DFT results

compound	space group	case	observed	method	remark	result
Sr$_2$HgSn	Pm-3m	-	-	PBEsol	-	formation energy -0.64 eV/atom
Fe3Co3Pt2	P4mm	-	-	PBEsol+DMFT	-	calculated band gap 0.00 eV
C$_{28}$H$_{12}$F$_4$N$_4$O$_2$S$_2$	P-1	under an applied pressure of 3 GPa	C28H12F4N4O2S2 (P-1) at ambient pressure: volume 11.58 Å³/atom (298 K, diffraction)	r2SCAN+D4	-	volume 9.6 Å³/atom
Zr3TiO8	P-43m	at 5 GPa	-	r2SCAN	doubtful	hole mass (harmonic mean over directions) 2.331 m_e
Mg$_2$CdGeS$_4$	Cm	ε$_{biax}$ = +3% in the (001) plane, all other strains zero	-	r2SCAN+rVV10	-	mean distance to the nearest neighbour 2.534 Å; shortest distance from Ge to its first shell of neighbours 2.448 Å; longest distance from Ge to its first shell of neighbours 3.028 Å
Nb$_4$ReMo	Cmmm	-	-	r2SCAN-L	-	density of states within about 0.2 eV of the Fermi level 0.596 states/eV per atom
PtCo3Ga4	R3	-	-	LAK	-	density of states within about 0.2 eV of the Fermi level 0.457 states/eV per atom; spin polarisation near the Fermi level -63.69 %; largest spin moment on one atom 1.393 μB
FeRh$_2$In	P4/mmm	P4/mmm site ordering, fraction of unlike pairs = 67%	-	PBEsol	-	energy relative to the Fm-3m order 37.48 meV/atom
La2PdPtAu2Al4	Amm2	-	-	HSE06	-	calculated band gap 0.00 eV
ScHf$_2$Fe$_9$	R-3m	-	-	r2SCAN	-	volume 14.0 Å³/atom
SiBr$_3$	R-3	-	-	HSE06+D3	-	calculated band gap 5.34 eV
NbPt$_6$Ga	P4/mmm	-	-	PET-OMat-S (machine-learned potential)	without LO-TO splitting	highest zone-center phonon frequency 201 cm-1
ZrSnTe10	Amm2	at 4 GPa	-	MS-B86bl	-	density of states within about 0.4 eV of the Fermi level 0.374 states/eV per atom
CdIn4P4Se	R3m	-	-	PET-MAD-S 1.6 (machine-learned potential)	without LO-TO splitting	highest zone-center phonon frequency 331 cm-1
TaMo$_2$C$_2$	R-3m	-	-	HSE06	-	density of states within about 0.2 eV of the Fermi level 0.364 states/eV per atom
TiCu$_2$Al	P4/mmm	-	TiCu2Al (Fm-3m): volume 13.66 Å³/atom (diffraction)	PBEsol	-	volume 13.4 Å³/atom
VNi	P4/mmm	-	-	PET-OMat-S (machine-learned potential)	-	elastic constant C44 124.1 GPa; highest zone-centre vibration of the computed cell 301.1 cm⁻¹; Poisson's ratio (Hill average) 0.304; longitudinal speed of sound in a polycrystal 6.347 km/s; transverse speed of sound in a polycrystal 3.365 km/s; elastic Debye temperature 491.0 K
HfWN	P4/nmm	-	-	PET-OMat-S (machine-learned potential)	-	bulk modulus 259 GPa
In$_4$GaP$_4$Sb	Imm2	-	-	PBEsol	-	volume 25.9 Å³/atom
C$_{14}$H$_4$S$_{12}$	P-1	-	-	r2SCAN+rVV10	-	calculated smallest direct gap 1.199 eV
ordered MgS$_{0.2}$Se$_{0.8}$	Immm	-	-	TASK	-	calculated smallest direct gap 3.998 eV
Sc$_2$Bi$_4$O$_9$	C2/m	-	-	r2SCAN	-	hole mass (harmonic mean over directions) 0.884 m_e
NiPd$_3$Au$_3$Al	C222	-	-	PBEsol	doubtful	density of states within about 0.4 eV of the Fermi level 0.522 states/eV per atom
GaAs	P6$_3$/mmc	-	-	LDA (VWN)	-	density of states within about 0.2 eV of the Fermi level 0.439 states/eV per atom; mean Fermi velocity 8.393 10⁵ m/s
CsLaSTe	R3m	ε$_{biax}$ = -3.6% in the (0001) plane, all other strains zero	-	N12	-	calculated band gap 1.46 eV
NiSiP$_2$	P-4m2	under biaxial strain of -1% in the (001) plane	-	PBEsol	-	volume 16.3 Å³/atom
Sr$_3$Bi$_2$S$_4$Te$_2$	R-3m	-	-	r2SCAN+D3(BJ)	-	mean electron effective mass 0.22 m_e
ordered NbGa$_{0.5}$Al$_{1.5}$	R-3m	-	-	PBEsol+DMFT	-	largest lasting moment of a d shell in the paramagnet 0.152 μB; largest instantaneous moment of a d shell 1.754 μB; mass enhancement of the quasiparticles 1.098
6R-TaS$_2$	-	under biaxial strain of -4.5% in the (0001) plane	unstrained TaS2 (6R, R3m): a = 3.34 Å; unstrained TaS2 (hexagonal, P63/mmc): density 6.86 g/cm³	r2SCAN+D3(BJ)	-	lattice constant a 3.191 Å; lattice constant c 36.27 Å; density 7.634 g/cm³; mean distance to the nearest neighbour 2.434 Å; shortest distance from S to its first shell of neighbours 2.432 Å; longest distance from S to its first shell of neighbours 2.437 Å
MgNb2O6	P-31m	-	MgNb2O6 (Pbcn): optical gap 4.2 eV (single crystal, 15 K, optical absorption edge)	evGW0@PBEsol	-	calculated smallest direct gap 5.336 eV
Fe$_3$Rh$_2$PdNi$_6$	Pmm2	-	-	PBEsol	-	density of states within about 0.4 eV of the Fermi level 0.944 states/eV per atom; spin polarisation near the Fermi level -29.40 %; largest spin moment on one atom 2.968 μB
CaYB$_2$S$_6$	R-3	-	-	rSCAN	-	calculated band gap 0.00 eV